Calculated properties

* Hf1 W2 (space group No. 227), in the unit cell of HfV2: SCAN calculated band gap Eg 0.00 eV
* Ni3 Te3 Tl1 (space group No. 176): TPSS calculated band gap Eg 0.00 eV
* As1 Ca2 Cl1 (space group No. 156), +3% biaxial strain in (0001), no Poisson relaxation: HSE06@PBE calculated band gap Eg 2.41 eV
* H2 Nb1 S6 Ta1 (space group No. 146): PBE+D3(BJ) calculated band gap Eg 0.00 eV
* As2 Ga1 In1 (space group No. 156), biaxial ε∥ = -0.75%, (11-20) plane: DFT-PBEsol (remark: doubtful: the gap is so narrow that the bands may be crossed or inverted) calculated band gap Eg 0.02 eV [measured: unstrained Ga0.5In0.5As (alloy, F-43m): band gap = 0.81 eV]
* Ba2 O6 Sn1 Zr1 (space group No. 123): LAK calculated band gap Eg 3.42 eV [measured: BaZr0.5Sn0.5O3 (alloy, Pm-3m): band gap = 4.2 eV (UV-vis diffuse reflectance at room temperature)]
* selenium disulphide (SeS2) (space group No. 5), under 4 GPa: GW (G0W0@PBE) calculated band gap Eg 1.34 eV
* Ba2 O7 Ta2 (space group No. 227): HSE06@PBE calculated band gap Eg 2.67 eV
* 4H-germanium, biaxial ε∥ = +2.25%, (10-10) plane: DFT-PBE calculated band gap Eg 0.00 eV
* Bi5 Sb1 Se1 Te8, atomically thin sheet, under an in-plane biaxial strain of -2%: MS2 calculated band gap Eg 0.96 eV
* Ba3Ti2SnO9 (space group Cmmm), +3.38% shear strain between [010] and [100]: DFT-PBE calculated band gap Eg 2.20 eV
* Ge4 Si3 Sn1 (space group No. 8): GFN1-xTB (tight binding) (remark: doubtful: so small a gap may close between the k-points) calculated band gap Eg 0.08 eV
* ferroelectric lithium metaniobate (space group No. 161), biaxial ε∥ = +1.2%, (11-20) plane: HSE06@PBE calculated band gap Eg 5.42 eV [measured: unstrained LiNbO3 (R3c): band gap = 4.19 eV (ultraviolet reflectivity)]
* matlockite-type SrFCl (space group No. 129), +1.5% uniaxial strain parallel to [100]: PBE0@PBE calculated band gap Eg 8.12 eV
* In6TeSSe4, sheet, +0.8% uniaxial strain in its plane, at right angles to a shortest lattice vector: PBE+rVV10L calculated band gap Eg 1.42 eV
* zinc-blende indium monoarsenide (space group No. 216), biaxial ε∥ = -3%, (001) plane: PBE+D3(BJ) calculated band gap Eg 0.00 eV [measured: unstrained InAs (zinc blende, F-43m): band gap = 0.42 eV]
* N5 Ti3 Zr2 (space group No. 12), biaxial ε∥ = -0.75%, (001) plane: DFT (LDA) calculated band gap Eg 0.00 eV
* paraelectric caesium dihydrogen phosphate, -3% uniaxial strain parallel to [001]: DFT-HSE06 calculated band gap Eg 7.14 eV
* Nb2 S5 (space group No. 5): DFT-HSE06 calculated band gap Eg 1.17 eV
* bismuth(III) oxyiodide (BiOI), atomically thin sheet: DFT-PBE calculated band gap Eg 1.71 eV
* I1 Sb1 Zn2 (space group No. 187): r2SCAN+SOC calculated band gap Eg 0.00 eV
* MnTe (space group Cmcm), +4.5% biaxial strain in the (001) plane, other dimensions held: DFT-PBEsol calculated band gap Eg 0.00 eV [measured: unstrained MnTe (NiAs type, P63/mmc): band gap = 1.3 eV]
* nickel (Ni) (space group No. 63): WC calculated band gap Eg 0.00 eV [measured: Ni (phase not stated): band gap = 0 eV (a metal, no gap)]
* Ge3 N8 Si3 (space group No. 9), biaxial ε∥ = +1.5%, (001) plane: DFT-PBE calculated band gap Eg 2.73 eV